First-principles data

Task: estimate the rigid-ion Morse (force field) result for TiSiO4 in Cmmm (-3% biaxial strain in the (001) plane) (remark: without LO-TO splitting).
Answer: highest phonon wavenumber at q = 0 (without LO–TO splitting) 1013 cm⁻¹

Task: estimate the HSE06 result for ScGe₂SbTe₅ in P3m1.
Answer: calculated E_g^dir 0.660 eV

Q: What does GGA-PBE give for Ca₂CoSi₂O₇ in P4̄2₁m (spins antiparallel between neighbouring (100) planes)?
A: The cell volume per atom is 13.1 A^3/atom.
Experiment gives Ca2CoSi2O7 (P-421m) a volume of 12.89 Å³/atom (297 K, diffraction).

Q: What does GW (G0W0 from PBE) give for SrAl₂TiO₆ in P4/mmm (lattice fixed to that of SrAl₂ZrO₆)?
A: The calculated energy band gap is 1.31 eV.

Task: estimate the rev-vdW-DF2 result for Rb₂Ca₂Cl₅Br in Cmmm (lattice fixed to that of Cs₂Ca₂Cl₅Br).
Answer: calculated energy band gap 4.47 eV

Task: estimate the GGA-PBEsol result for ScPb₂TaO₆ in Amm2 (remark: doubtful).
Answer: electron band mass 0.34 m₀

Task: estimate the GGA-PBE result for ScPb2NbO6 in Pmm2.
Answer: unit cell dimension a 4.006 Å, b 8.083 Å, lattice constant c 4.485 Å, mass density 7.413 g/cm3, average nearest-neighbor distance ⟨d_NN⟩ 2.038 Å and smallest first-neighbour distance of scandium 1.983 Å

Q: What does GGA-PBE give for W₄GaAlC₂ in P6̄m2?
A: The density of states within about 0.2 eV of the Fermi energy is 0.558 states/eV per atom.

Q: What does GGA-PBE give for an ultrathin sheet of Cr₂F₃Cl₃ (uniaxially strained in-plane by +0.8%, normal to a shortest lattice vector)?
A: The calculated energy band gap is 1.72 eV.

Task: estimate the PET-OMat-S (machine-learned potential) result for K4ZnSb2 in C2221 (remark: without LO-TO splitting).
Answer: highest phonon wavenumber at q = 0 (without LO–TO splitting) 282 cm⁻¹

Task: estimate the GGA-PBE result for WMoN2 in P3m1.
Answer: density of states within about 0.2 eV of the Fermi energy 0.658 states/eV per atom and avg. Fermi velocity v_F 3.129 10⁵ m/s

Q: What does PET-OMat-S (machine-learned potential) give for MgGdFe₄ in F4̄3m (remark: not the ground state)?
A: The G_H is 47.46 GPa, the isotropic Young's modulus in the Voigt–Reuss–Hill (VRH) scheme is 111.8 GPa, the elastic stiffness constant C11 is 110.5 GPa, the elastic stiffness constant C12 is 31.39 GPa, the elastic stiffness constant C44 is 53.59 GPa and the Poisson's ratio from the Hill-averaged bulk and shear moduli is 0.177.